Calculated properties

Task: estimate the DFT-PBE result for rhombohedral Ti5Fe3NiSb4 (space group R3m).
Answer: maximum spin magnetic moment on a single atom 1.060 μ_B

Task: estimate the HSEsol result for trigonal CrRu4NbN6 (space group P-3m1).
Answer: maximum spin magnetic moment on a single atom 2.942 μ_B

Task: estimate the DFT (LDA) result for tetragonal La3FeAl2O9 (space group P4/mmm) (remark: doubtful: the k-mesh, or the interpolation on it, may be too coarse).
Answer: maximum spin magnetic moment on a single atom 2.314 μ_B

Q: What does rev-vdW-DF2 give for trigonal MnSnN2 (space group P3m1) (under biaxial strain of -1.5% in the (0001) plane)?
A: The maximum spin magnetic moment on a single atom is 2.030 μ_B, the energy difference ΔE with respect to the unstrained lattice is 5.459 meV per atom and the average in-plane stress (tensile positive) is -3.640 GPa.

Task: estimate the DFT (LDA) result for orthorhombic CuFeSeTe (space group Pmm2) (under biaxial strain of -0.8% in the (001) plane).
Answer: maximum spin magnetic moment on a single atom 2.815 μ_B

Task: estimate the DFT-PBE result for orthorhombic Cr3BSb (space group Cmcm).
Answer: maximum spin magnetic moment on a single atom 1.680 μ_B

Task: estimate the PBE+U result for Sr2CrGe2O8 (space group P4bm).
Answer: maximum spin magnetic moment on a single atom 2.290 μ_B

Q: What does PBE0 give for orthorhombic Sr2Mn2O5 (space group Pbam) (magnetic ordering: ferromagnetic)?
A: The maximum spin magnetic moment on a single atom is 3.670 μ_B.
Experiment gives Sr2Mn2O5 (Pbam) an ordered moment of 3.44 μB (for Mn, 20 K, neutron powder diffraction).

Q: What does DFT-PBE give for YFe6Ga2Ge4 (space group Cmcm)?
A: The maximum spin magnetic moment on a single atom is 1.730 μ_B.

Task: estimate the r2SCAN+rVV10 result for rhombohedral GaFe3O6 (space group R3).
Answer: maximum spin magnetic moment on a single atom 4.015 μ_B

Q: What does PBE+U give for CsLaCrO4 (space group P4/nmm)?
A: The maximum spin magnetic moment on a single atom is 2.100 μ_B.

Task: estimate the DFT-r2SCAN result for monoclinic Pb2MnNbO6 (space group P2_1/m).
Answer: maximum spin magnetic moment on a single atom 3.760 μ_B